Calculated properties

| formula | symmetry | case | theory | remark | result | measured |
|---|---|---|---|---|---|---|
| trigonal CaMn₂As₂ | P3̄m1, trigonal | -2% biaxial strain in the (0001) plane | SevenNet-0 (machine-learned potential) | - | energy relative to the unstrained structure 3.711 meV per atom; half-trace of the in-plane stress tensor (compression negative) -1.600 GPa | - |
| orthorhombic BaSrZr₂O₆ | Pmm2, orthorhombic | - | DFT (PBEsol) | - | electron band mass 0.57 m0 | - |
| monoclinic Ba₃MnNiO₆ | C2/c, monoclinic | - | PBE+U | - | ΔEf -2.35 eV atom⁻¹ | - |
| orthorhombic LiPbAlBi₂ | Pmmm, orthorhombic | - | PET-OMAD-S (machine-learned potential) | doubtful: it relaxed to a cell whose proportions differ from the given one's by over 8% | ΔEf 0.16 eV atom⁻¹ | - |
| CaSrZr2O6 | P4/mmm | - | LAK | - | calculated smallest direct gap 4.373 eV | - |
| CsNbF6 | R-3 | - | DFT (PBEsol) | - | unit-cell edge length a 7.974 Å; lattice parameter c 8.136 Å; calculated density 3.778 g/cm3; average distance from each atom to its closest neighbor 2.056 Å; d_min(Nb–first shell) 1.905 Å; longest Nb bond length in the first coordination shell 1.905 Å | a = 7.866, c = 8.162 Å (diffraction structure determination) |
| 1T-NbTe₂ | P3̄m1, trigonal | - | rev-vdW-DF2 | - | lowest zone-center optical phonon frequency (negative if imaginary) 106.0 1/cm | - |
| tetragonal HfZrTi₂O₈ | I4̄, tetragonal | - | MACE-MPA-0 (machine-learned potential) | - | V/N 11.0 Å3/atom | - |
| rhombohedral HfGeO₄ | R3̄m, rhombohedral | - | revTPSS | - | hole effective mass (harmonic mean over directions) 0.952 m0 | - |
| trigonal Pb₃P₂As₄Cl₄ | P3m1, trigonal | - | DFT-LDA | doubtful: it includes the strain energy of another functional's geometry | ΔEf -0.15 eV atom⁻¹ | - |
| orthorhombic SnGeSi₂O₈ | Pmmm, orthorhombic | +1.5% uniaxial strain along [010], other dimensions held | DFT (PBEsol) | - | electron band mass 0.28 m0 | - |
| orthorhombic Pd₂InSb | Pmma, orthorhombic | - | DFT (PBE) | - | calculated density 8.960 g/cm3; average distance from each atom to its closest neighbor 2.758 Å; unit-cell edge length a 5.623 Å; b-axis length 4.186 Å; lattice parameter c 7.077 Å; average of the 8 shortest interatomic distances from the Pd site 2.781 Å | - |
| tetragonal TiWAl₆ | P4/mmm, tetragonal | - | DFT (r2SCAN) | - | c33 288.8 GPa; c44 113.8 GPa; VRH Poisson's ratio 0.192; polycrystalline longitudinal elastic wave velocity vl 7.185 km/s; transverse acoustic velocity vT in polycrystalline form 4.435 km/s; Debye temperature from elastic constants 588.9 K | - |
| cubic Cs₂TlLaCl₆ | Fm3̄m, cubic | - | RPBE | - | ΔEf -2.23 eV atom⁻¹ | - |
| SrYIr4C4 | F222 | at 4 GPa | DFT (PBEsol) | - | mean density of states in a window of roughly ±0.2 eV centred on EF 0.413 states/eV per atom | - |
| trigonal InGa₄AlP₆ | P3m1, trigonal | - | SevenNet-l3i5 (machine-learned potential) | - | c44 30.42 GPa; VRH Poisson's ratio 0.273; empirical Vickers hardness estimate 5.546 GPa; polycrystalline longitudinal elastic wave velocity vl 5.523 km/s; transverse acoustic velocity vT in polycrystalline form 3.085 km/s; Debye temperature from elastic constants 366.3 K | - |
| monoclinic Ba₂LaTaO₆ | C2/m, monoclinic | +1% biaxial strain in the (001) plane | DFT (PBE) | - | calculated smallest direct gap 3.791 eV | - |
| InBi | F-43m | -0.8% biaxial strain in the (110) plane | DFT (r2SCAN) | doubtful | mean density of states in a window of roughly ±0.2 eV centred on EF 0.059 states/eV per atom | - |
| orthorhombic Pb₂OFCl | Cmme, orthorhombic | +1.6% biaxial strain in the (001) plane | MACE-MPA-0 (machine-learned potential) | - | V/N 22.8 Å3/atom | unstrained Pb2OFCl (Cmme): volume = 20.55 Å³/atom (diffraction) |
| trigonal NaSbTe₂ | P3m1, trigonal | - | GW (G0W0@PBE) | - | calculated smallest direct gap 0.616 eV | NaSbTe2 (alloy, Fm-3m): band gap = 0.47 eV |
| Pb3Sn3WO12 | R3 | - | DFT (PBEsol) | doubtful | electron band mass 1.74 m0 | - |
| cubic Ta | Fm3̄m, cubic | - | DFT (PBE) | doubtful: the cell is unstable against strain in DFT | c11 114.8 GPa; c12 230.0 GPa; c44 60.01 GPa | - |
| orthorhombic WMo₃Te₈ | Imm2, orthorhombic | -2.4% biaxial strain in the (010) plane, other dimensions held | rVV10 | - | calculated E_gap 0.65 eV | - |
| trigonal TiSi₃O₈ | P3m1, trigonal | +3% biaxial strain in the (10-10) plane | GLLB-SC | - | hole effective mass (harmonic mean over directions) 1.788 m0 | - |